First-principles data

According to PET-OMAD-S (machine-learned potential), TlS (thallium sulfide) (I4/mcm) has an energy of formation of -0.1 eV/atom. At the DFT (PBEsol) level, KNbO3 (R-3) shows a volume of 15 Å³/atom. Measurements on KNbO3 (P4mm) find a volume of 12.98 Å³/atom (diffraction). At the PET-OMAD-S (machine-learned potential) level, Sn2C (Imma) shows an energy of formation of 0.6 eV/atom. At the revTPSS level, In2Fe2CSe (P4mm) shows a calculated band gap of 0.0 eV. According to GFN1-xTB (tight binding), B1 InN (-1.6% [001] uniaxial strain) (remark: without LO-TO splitting) has a top optical phonon of 292 cm-1. In experiments on InN (F-43m), the highest zone-centre phonon is 457 cm⁻¹ (film, Raman scattering). At the DFT (PBE) level, PbGe (lead germanide) (F-43m) shows a bulk modulus of 35 GPa. At the DFT (r2SCAN) level, Sb3B5N8 (P3m1) shows a density of states within about 0.4 eV of the Fermi level of 0.088 states/eV per atom. At the DFT (PBEsol) level, AlNbO4 (aluminum niobium oxide) (I-4m2) shows a calculated band gap of 1.7 eV.